Simulation summary

* distrontium cuprate (Immm, #71): DFT-LDA volume 13.8 Å³ per atom [experimental value: volume = 14.54 Å³/atom (diffraction)]
* MgHfIrAl (F-43m): vdW-DF3-opt1 theoretical band gap 0.95 eV